Calculated properties

compound	symmetry	system	method	remark	computed smallest direct gap [eV]	experimental value
rock-salt KCl	Fm-3m	-	DFT (LDA)	-	5.116	band gap = 8.7 eV
orthorhombic WO3 (tungsten trioxide)	Cmcm	under biaxial strain of +0.8% in the (010) plane	HSE06@PBE	-	2.945	unstrained WO3 (P21/c): smallest direct gap = 3.5 eV (direct optical gap, photoelectrochemical)
trigonal Ba2SrF6	P-3m1	+3.38% shear, axes [0001] and [11-20]	HSE06@PBE	-	8.905	-
cubic SnTiBa2O6	Fm-3m	-	LAK	-	3.407	-
hexagonal AlB3N4	P-6m2	at 6 GPa	rev-vdW-DF2	-	1.855	-
ZnHgS2	P-4m2	-0.75% uniaxial strain along [100]	GW (G0W0@PBE)	-	1.128	-
trigonal Mg2CaSb2	P-3m1	-	PBE0@PBE	-	2.589	-
hexagonal ZnSnS2	P-6m2	-	optB88-vdW	-	0.428	-
monoclinic HfSSe	Pm	under biaxial strain of -1.5% in the (001) plane, other dimensions fixed	PBE+D3(BJ)	doubtful: the gap is so narrow that the bands may be crossed or inverted	0.154	-
rhombohedral Al2PBi	R3m	-	DFT (r2SCAN)	doubtful: the gap is so narrow that the bands may be crossed or inverted	0.073	-
hexagonal AlIn2ScO6	P-6m2	-	hybrid DFT (HSE06)	-	4.140	-
MgZn2O3	Cmc21	Cmc21 order with 56% unlike pairs	HSE06@PBE	-	3.356	MgZn2O3 (alloy, P63mc): band gap = 3.99 eV (film, optical transmission)
K2Zn3P2Br2	Ima2	+1.5% shear strain between [001] and [100]	DFT-PBE	-	2.259	-
2H-copper gallium oxide	P6_3/mmc	-	DFT-PBE	-	1.365	CuGaO2 (Pna21): band gap = 1.47 eV (powder, diffuse reflectance absorption edge)
wurtzite copper(I) chloride	-	+0.8% strain applied along the [1-100] axis	revPBE	-	0.966	unstrained CuCl (zincblende, F-43m): band gap = 3.43 eV (direct, Gamma6-Gamma7)
hexagonal SiO2 (silica)	P6_222	-	DFT-PBEsol	-	5.718	SiO2 (P42/mnm): optical gap = 8.75 eV (single crystal, 290 K, optical absorption threshold)
La2YLuO6	P3m1	-	SCAN	-	4.641	-
tetragonal Ga2AlP3	I-4m2	-	PBE0@PBE	-	3.128	-
MgP2SnS6	-	sheet	HSE06@PBE	-	3.159	-
cubic AlSb (aluminum antimonide)	F-43m	under biaxial strain of +4.5% in the (111) plane, other dimensions fixed	DFT (LDA)	-	0.482	unstrained AlSb (F-43m): smallest direct gap = 2.3 eV
trigonal ordered Hg0.25Cd0.75S0.5Se0.5	P3m1	-	DFT-PBEsol	-	0.184	-
trigonal ordered GaSe0.75S0.25	P3m1	-	DFT (r2SCAN)	-	1.442	-
KMgSb	P4/nmm	on the lattice of KMgBi	AM05	-	1.200	-
Ge2ZrSiO6	P4/mmm	-	DFT (r2SCAN)	-	1.542	-
tetragonal ZrO2 (zirconia)	P4_2/nmc	under biaxial strain of -1% in the (110) plane	HSE06@PBE	-	6.132	ZrO2 (tetragonal, P42/nmc): smallest direct gap = 5.87 eV (film, nanostructure, 5 nm layers in Al2O3 nanolaminate, Al2O3 absorption subtracted, optical transmission and reflection)
PbTiO2S	P4mm	at 20 GPa	hybrid DFT (HSE06)	-	0.820	-
monoclinic ordered PbZr0.5Hf0.5O3	Cm	-	RPBE	-	3.114	-
monoclinic ordered Sc0.5Ga0.5YN2	Cm	at 7.5 GPa	GLLB-SC	-	2.709	-
MgSiP2	Pna21	-	HSE06@PBE	-	2.673	MgSiP2 (chalcopyrite, I-42d): band gap = 2.03 eV (298 K, pseudodirect, E perpendicular to c, photoconductivity)
tetragonal PbGeSi14	P-42m	-	hybrid DFT (HSE06)	-	0.549	-
rhombohedral ZnMgNI	R3m	-	HSE06+D3(BJ)	-	0.215	-
orthorhombic ZnMg5Se6	Cmmm	-	HSE06@PBE	-	1.505	-